Cr₃AlN₂ in P6₃/mmc, using the Ti₃AlN₂ cell parameters by DFT (LDA) -> mean density of states in a window of roughly ±0.4 eV centred on E_F 1.041 states/eV per atom, spin polarization near E_F 38.45 %, highest spin magnetic moment among all atomic sites 2.218 Bohr magnetons
La₄Cu₄O₄SSe₃ in P4mm, under uniaxial strain of +1.6% in the [110] direction by DFT-r2SCAN -> V/N 18 Å^3/atom
Ba₂BiBr in R3̄m by SevenNet-l3i5 (machine-learned potential) -> Hill-averaged shear modulus G_H 7.40 GPa, VRH Young's modulus 19.72 GPa, C11 37.51 GPa, C12 16.05 GPa, C13 16.95 GPa, C33 17.99 GPa
BaRhTeO6 in P312 by DFT-PBEsol -> spin polarization near E_F -85.02 %, highest spin magnetic moment among all atomic sites 0.574 Bohr magnetons
SnSSe in Ima2 by rVV10 -> computed energy gap 1.2 eV [measured: SnSSe (alloy, P-3m1): band gap 1.59 eV (nanostructure, diffuse reflectance)]
In₆AlSb₇ in R3m by SevenNet-0 (machine-learned potential) -> Hill-averaged shear modulus G_H 13.05 GPa, VRH Young's modulus 35.24 GPa, C11 58.18 GPa, C12 30.93 GPa, C13 28.91 GPa, C33 60.32 GPa
Nb₃MoRu₂ in P4/mmm, under uniaxial strain of -0.75% in the [001] direction by MS0 -> computed energy gap 0.0 eV
BaAl₂NbO₆ in I4̄2m by CHGNet 0.3.0 (machine-learned potential) -> V/N 11 Å^3/atom
Mg₂LaBiO₆ in R3, 100% unlike-species pairs, R3 ordering by DFT-PBEsol -> V/N 13 Å^3/atom
Mn₅Co₆Ga in Cmmm by DFT-PBEsol -> computed energy gap 0.0 eV
Cd₃ZnS₂Te₂ in P3m1 by AK13 -> average electronic part of the relative permittivity 5.604, zero-frequency electronic refractive index (directional average) 2.367
NiCo₆Ge in P6̄m2, -1.5% (0001) biaxial strain by DFT-PBEsol -> mean density of states in a window of roughly ±0.2 eV centred on E_F 1.168 states/eV per atom, spin polarization near E_F -65.58 %, highest spin magnetic moment among all atomic sites 1.488 Bohr magnetons, energy relative to the unstrained structure 7.251 meV per atom, average of the two in-plane principal stresses (tension taken as positive) -7.516 GPa
Ti₂Ta₂Se₇Te in Pm, -1% (001) biaxial strain by r2SCAN+D3(BJ) -> V/N 22 Å^3/atom
FeRu3 in Pmm2 by MS-PBEl -> mean density of states in a window of roughly ±0.2 eV centred on E_F 0.897 states/eV per atom, avg. Fermi velocity v_F 4.326 10⁵ m/s
Ba4SrPbN2Bi2 in Cmmm by DFT-HSE06 -> E_f -0.7 eV/atom
Cr₄C₃O in Cmmm by DFT-PBEsol -> E_f -0.2 eV/atom
Ta₂AuNiCu₂In₂ in P4̄m2 by BLYP -> mean density of states in a window of roughly ±0.2 eV centred on E_F 0.556 states/eV per atom
FeCo₃Pd in P1̄, under uniaxial strain of +1% in the [010] direction by DFT-PBEsol -> lattice parameter along the a axis 5.669 Å, unit cell dimension b 6.729 Å, cell parameter along the c axis 6.721 Å, mass density 9.722 g cm⁻³, average nearest-neighbour interatomic distance 2.459 Å, shortest Fe–X distance (X in the first shell) 2.428 Å
Mn₂PtIn in F4̄3m by DFT-PBEsol -> magnetization M 0.1 Bohr magnetons per atom [measured: Mn2PtIn (inverse tetragonal Heusler, I-4m2): saturation moment per atom 0.4 μB (1.8 K, magnetometry)]
Cu₄SnGeTe₆ in Cm, under uniaxial strain of +1% in the [010] direction by DFT-r2SCAN -> lattice parameter along the a axis 7.371 Å, unit cell dimension b 12.96 Å, cell parameter along the c axis 7.370 Å, mass density 6.012 g cm⁻³, average nearest-neighbour interatomic distance 2.588 Å, shortest Sn–X distance (X in the first shell) 2.773 Å
LaFeN₂ in P3₁21 by PBEsol+DMFT -> highest long-lived on-site d-electron moment in the paramagnetic (PM) phase 2.501 Bohr magnetons, highest instantaneous on-site magnetic moment of the d electrons 2.935 Bohr magnetons
Ni₂CoCuIn₈ in P422, using the Ni₂AgCuIn₈ cell parameters by vdW-DF2 -> computed energy gap 0.0 eV
monoclinic Nb₁₂WO₃₃, -0.5% (100) biaxial strain by DFT-HSE06 -> computed energy gap 3.5 eV
Ti₂Si₂CrC₅ in P3m1 by DFT-PBEsol -> mean density of states in a window of roughly ±0.2 eV centred on E_F 0.292 states/eV per atom, spin polarization near E_F 58.74 %, highest spin magnetic moment among all atomic sites 1.782 Bohr magnetons